FePd (R-3m, No. 166), (11-20) surface, 6.8 Å thick layer by GGA-PBE → work function 4.38 eV
ordered Ta0.5Nb0.5P (Pc, No. 7), (010) surface, 9.4 Å thick layer by GGA-PBEsol → work function 4.04 eV
orthorhombic Co2Si, (100) surface, 9.8 Å thick layer by r²SCAN (remark: doubtful) → work function 4.44 eV
RuTi (Pm-3m), (110) surface, 12.8 Å film by r²SCAN → work function 4.52 eV
TiSi2, (001)-oriented film, ~7 Å thick, outermost Si replaced by Ni by GGA-PBEsol → work function 4.00 eV
YMnAs2 (P4/nmm, No. 129), (100) surface, 3.9 Å thick layer by r²SCAN (remark: doubtful) → work function 3.94 eV
Ta2PdS6 (C2/m, No. 12), two-dimensional crystal, number of layers: 1 by LDA → work function 5.70 eV
GeBiSbSe4, two-dimensional crystal by GGA-PBE (remark: doubtful) → work function 5.58 eV
dhcp Co (P63/mmc, No. 194), (0001) surface, 18.2 Å thick layer by GGA-PBE → work function 4.96 eV; vs measured: Co (hcp, P63/mmc): work function 5.1 eV ((0001) face, 300 K, photoemission)
WMoGe2Si2 (Amm2, No. 38), (010) surface, 4.6 Å thick layer by GGA-PBE → work function 4.45 eV
ordered NiGe0.5Si0.5 (Pmc21, No. 26), (010) surface, 17.2 Å thick layer by LDA → work function 4.67 eV
Cu2GeSe3 (Cc, No. 9), (010) surface, 5.9 Å thick layer by GGA-PBEsol → work function 5.35 eV
YGa2, (11-20)-oriented film, ~13 Å thick, outermost Ga replaced by Li by WC → work function 3.58 eV
Nb2Mo3 (I4/mmm, No. 139), (110) surface, 4.5 Å thick layer by r²SCAN → work function 4.36 eV
rock-salt LuSe (Fm-3m), (110) surface, 9.8 Å film by GGA-PBEsol → work function 3.40 eV
SnSSe, F on the S site (F_S) in a sheet, 25% F doping by PBE+D3(BJ) (remark: doubtful) → work function 5.04 eV